Computed values

Task: estimate the HSE03 result for tetragonal indium aluminum arsenide (In2AlAs3) (space group I-4m2, #119).
Answer: calculated lowest direct band-gap energy E_dir 0.707 eV

Q: What does MS2 give for Hf2ZrTiO8 (space group Pm)?
A: The calculated lowest direct band-gap energy E_dir is 3.489 eV.

Q: What does PBE+D3(BJ) give for trigonal lanthanum lutetium aluminum oxide (LaLuAl2O6) (space group P-3m1, #164) (+2.25% biaxial strain in the (11-20) plane)?
A: The calculated lowest direct band-gap energy E_dir is 3.653 eV.

Experimentally, unstrained CdP2Si (chalcopyrite, I-42d) has a smallest direct gap of 2.71 eV (90 K, thermoreflectance).
Q: What does r²SCAN give for chalcopyrite CdP2Si (on the lattice of CdGeP2)?
A: The calculated lowest direct band-gap energy E_dir is 1.836 eV.

Task: estimate the HSE06@PBE result for orthorhombic HfO6Si2 (space group C222, #21) (+3.6% shear strain between [100] and [010]).
Answer: calculated lowest direct band-gap energy E_dir 7.001 eV

Experimentally, unstrained CuGaO2 (Pna21) has a band gap of 1.47 eV (powder, diffuse reflectance absorption edge).
Task: estimate the HSE06 result for rhombohedral copper gallium oxide (CuGaO2) (space group R-3m, #166) (on the lattice of CuInO2).
Answer: calculated lowest direct band-gap energy E_dir 2.387 eV

Q: What does PBE give for trigonal ordered Ga0.5Al0.5N (space group P3m1, #156) (-3.6% biaxial strain in the (0001) plane, other dimensions held)?
A: The calculated lowest direct band-gap energy E_dir is 2.824 eV.

Task: estimate the PBE+D3 result for cubic CsPbBr3 (space group Pm-3m).
Answer: calculated lowest direct band-gap energy E_dir 1.491 eV

Measurements on InSb (F-43m) find a band gap of 0.18 eV (sphalerite, at Γ).
Q: What does PBE0 give for indium antimonide (InSb)?
A: The calculated lowest direct band-gap energy E_dir is 1.032 eV.

Q: What does PBE give for In2GaAlN4 (space group P3m1) (+1.2% uniaxial strain along [0001])?
A: The calculated lowest direct band-gap energy E_dir is 0.466 eV.

Task: estimate the r²SCAN result for Ge2SeTe (space group Cm).
Answer: calculated lowest direct band-gap energy E_dir 0.756 eV

In experiments on unstrained Br2CsISn (alloy, Pm-3m), the band gap is 1.65 eV (optical absorption onset).
Q: What does PBEsol give for tetragonal Br2CsISn (space group P4/mmm, #123) (+2% uniaxial strain along [110], other dimensions held)?
A: The calculated lowest direct band-gap energy E_dir is 0.221 eV.